r2SCAN+D3(BJ)-ATM gives PdGa5 (space group P-62m) a cell volume per atom of 16 A^3/atom. In experiments on PdGa5 (I4/mcm), the volume is 17.33 Å³/atom (diffraction).
PET-OMAD-S+D3(BJ) (machine-learned potential) gives orthorhombic mercuric oxide a cell volume per atom of 15 A^3/atom. Measurements on it find a volume of 16.07 Å³/atom (diffraction).
PBEsol predicts that Mn4ZrMg (space group #216) has a cell volume per atom of 13 A^3/atom.
HSE06 gives WCr2 (space group Fmmm) a cell volume per atom of 13 A^3/atom.
HSE06 predicts that GaRh2BaAs (space group #107) (biaxially strained by -1% in the (100) plane) has a cell volume per atom of 21 A^3/atom.
PBEsol gives Hg3GaAu4Mg4 (space group #215) a cell volume per atom of 22 A^3/atom.
MACE-MPA-0+D3(BJ) (machine-learned potential) predicts that barium antimonate (BaSb2O6) (space group #12) has a cell volume per atom of 16 A^3/atom. Experimentally, BaSb2O6 (P-31m) has a volume of 15.59 Å³/atom (294 K, diffraction).
optB88-vdW gives Hg5CdSe2Te4 (space group #8) a cell volume per atom of 35 A^3/atom.
r2SCAN gives B19 IrMo a cell volume per atom of 15 A^3/atom. In the lab, it shows a volume of 14.64 Å³/atom (diffraction).
LDA gives Ga2S2Te (space group #109) a cell volume per atom of 24 A^3/atom.
PBEsol predicts that AlIn3O6 (space group #187) ([11-20] axis strained uniaxially by -0.8%) has a cell volume per atom of 12 A^3/atom.
PBEsol gives K5RbP2 (space group #156) (biaxially strained by -0.75% in the (0001) plane) a cell volume per atom of 35 A^3/atom.
PET-OMat-S (machine-learned potential) predicts that ZnCdS2 (space group Pmc21) has a cell volume per atom of 23 A^3/atom.
r2SCAN gives Rh5Ru (space group #10) a cell volume per atom of 14 A^3/atom.
HSE06+D3(BJ) gives Ga2TeSH2 (space group #1) a cell volume per atom of 20 A^3/atom.
EAM (force field) predicts that L12 AlCu3 has a cell volume per atom of 13 A^3/atom.
r2SCAN predicts that Au2InSb (space group #166) ([1-100] axis strained uniaxially by +2.4%) has a cell volume per atom of 23 A^3/atom.
optB88-vdW gives Ni3MnS4 (space group #215) a cell volume per atom of 17 A^3/atom.
MS2 predicts that Al2InScN4 (space group #10) (at p = 6 GPa) has a cell volume per atom of 10 A^3/atom.
SevenNet-l3i5 (machine-learned potential) predicts that Ag3ZnPt4La2 (space group #21) (biaxially strained by -1% in the (100) plane) has a cell volume per atom of 21 A^3/atom.
BLYP predicts that TiCu4S4 (space group #121) has a cell volume per atom of 19 A^3/atom.
WC predicts that SnInY6C2 (space group #225) has a cell volume per atom of 23 A^3/atom.
WC gives HfCdN2 (space group #166) (biaxially strained by -1.6% in the (0001) plane) a cell volume per atom of 12 A^3/atom.
LDA predicts that Zn5MgGeO8 (space group #71) has a cell volume per atom of 10 A^3/atom.